Compound & Symmetry & System & Theory & Result & experiment \\
\hline
ordered Ge$_{0.75}$Si$_{0.25}$ & P-6m2 & +2% uniaxial strain along [0001] & DFT-PBEsol & lowest q = 0 optical phonon frequency ν$_{opt}$ (minus sign if imaginary) 50.85 cm⁻¹ & - \\
rutile GeO$_{2}$ & P4$_{2}$/mnm & - & DFT-PBE & C$_{33}$ 495.5 GPa; C$_{44}$ 130.1 GPa; Poisson's ratio (Voigt–Reuss–Hill average) 0.248; v$_{L}$ (polycrystal) 7.839 km/s; polycrystalline transverse sound velocity 4.538 km/s; θ$_{D}$^el 701.8 K & C33 599.4 GPa (single crystal, ultrasonics), C44 161.5 GPa (single crystal, ultrasonics), Poisson's ratio 0.26 (tetragonal, isotropic average), longitudinal speed of sound 8.56 km/s (rutile, 298 K), transverse speed of sound 4.9 km/s (rutile, 298 K), Debye temperature 870 K (tetragonal) \\
Y$_{3}$NiAlS$_{7}$ & P6$_{3}$ & spins alternating (0001) planes & DFT-PBE & V/N 20 Å^3/atom & - \\
GaAlAs2 & Cm & +2% biaxial strain in the (001) plane & DFT (r2SCAN) & harmonic mean of the directional hole effective masses 0.219 m₀; E$_{strained}$ − E$_{unstrained}$ 7.651 meV/atom; avg. in-plane stress (+ = tension) 2.676 GPa & - \\